First-principles data

PBEsol+D3 gives GaAl2N2P (P2_1) (+3% uniaxial strain along [100]) a calculated band gap of 2.37 eV.
DFT (PBE) predicts that BaCaHf2O6 (Pmm2) (at 2 GPa) has a calculated band gap of 3.76 eV.
DFT (PBEsol) predicts that Al2BN3 (P3m1) has a calculated band gap of 4.23 eV.
DFT (PBE) predicts that a sheet of InAlSTe2 has a calculated band gap of 0.00 eV.
HSEsol predicts that a freestanding sheet of LiBiCl4 has a calculated band gap of 3.76 eV.
r2SCAN meta-GGA gives rock-salt ZrN (Fm-3m) (+2% uniaxial strain along [001]) a calculated band gap of 0.00 eV. Measurements on unstrained ZrN (Fm-3m) find a band gap of 0 eV (a metal, no gap).
HSE06@PBE predicts that Cd3ZnS4 (Cm) has a calculated band gap of 2.14 eV.
DFT (PBE) gives Li3SbTe4 (Fmm2) a calculated band gap of 0.72 eV.
HSE06 hybrid DFT predicts that KGaSiO4 (P6_3) has a calculated band gap of 5.83 eV.
DFT (PBE) predicts that MnFe6Co (P4/mmm) (-1.5% biaxial strain in the (001) plane) has a calculated band gap of 0.00 eV.
vdW-DF-cx gives CoB (Pnma) a calculated band gap of 0.00 eV. In the lab, CoB (Pnma) shows a band gap of 0 eV (a metal, no gap).
HSE06@PBE predicts that ordered In0.5Ga0.5AlS3 (R3) has a calculated band gap of 2.50 eV.
HSE06@PBE gives Li2GeMoO6 (R-3) a calculated band gap of 4.02 eV.
PBE+U predicts that Pb3SnTi2O9 (Cmmm) has a calculated band gap of 2.73 eV.
HSE06@PBE predicts that SnHfO4 (Pnc2) (on the lattice of SnGeO4) has a calculated band gap of 5.59 eV.
DFT (PBE) predicts that Fe3Au3O8 (R32) (-2% biaxial strain in the (0001) plane) has a calculated band gap of 0.00 eV.
mBJ predicts that Cs2PbSnI6 (P4/m) has a calculated band gap of 1.21 eV. Experiment gives Cs2PbSnI6 (alloy, Pnma) a band gap of 1.35 eV (film, optical absorption onset).
r2SCAN meta-GGA predicts that Ag3Cu2Cl5 (C2/m) has a calculated band gap of 1.00 eV.
SCAN gives ordered Zr0.25Ti0.75Si0.5Ge0.5 (Pmm2) a calculated band gap of 0.00 eV.
r2SCAN meta-GGA predicts that TiW (Cmmm) (+3% biaxial strain in the (010) plane) has a calculated band gap of 0.00 eV.
HSE06@PBE predicts that MgZnSnO4 (Imma) (at 1.5 GPa) has a calculated band gap of 3.38 eV.
HSE06 hybrid DFT gives LiCuS2 (Pnnm) a calculated band gap of 0.92 eV.
WC predicts that Zr4Fe6AlSb (P-3m1) (spins ferromagnetic) has a calculated band gap of 0.00 eV.
GFN1-xTB (tight binding) gives SnSi5C6 (P3m1) (+2.4% uniaxial strain along [0001], other dimensions held) a calculated band gap of 1.86 eV.